{"formula": "tetragonal PtS", "sg": "P4_2/mmc", "case": "pressurized to 10 GPa", "xc": "TPSS", "volume [A^3/atom]": 17.6, "experimental value": "PtS (P42/mmc) at ambient pressure: volume = 18.36 Å³/atom (diffraction)"}
{"formula": "ZrMoGe2", "sg": "R-3m", "xc": "DFT-PBE", "volume [A^3/atom]": 18.7}
{"formula": "trigonal GaAlP2", "sg": "P3m1", "case": "-1% uniaxial strain parallel to [0001]", "xc": "GFN1-xTB (tight binding)", "volume [A^3/atom]": 21.8}
{"formula": "Zn4Te3Se", "sg": "P-43m", "xc": "vdW-DF-cx", "volume [A^3/atom]": 27.7}
{"formula": "CaPd5", "sg": "P6/mmm", "xc": "DFT-PBEsol", "volume [A^3/atom]": 17.5, "experimental value": "volume = 16.15 Å³/atom (diffraction)"}
{"formula": "C15 TaV2", "sg": "Fd-3m", "xc": "MACE-MPA-0 (machine-learned potential)", "volume [A^3/atom]": 15.1, "experimental value": "volume = 15.29 Å³/atom (diffraction)"}
{"formula": "MoAl2", "sg": "P6/mmm", "xc": "DFT-PBE", "volume [A^3/atom]": 15.2}
{"formula": "tetragonal AlB2N3", "sg": "I-4m2", "case": "ε_biax = -0.5% in the (100) plane", "xc": "DFT (LDA)", "volume [A^3/atom]": 7.1}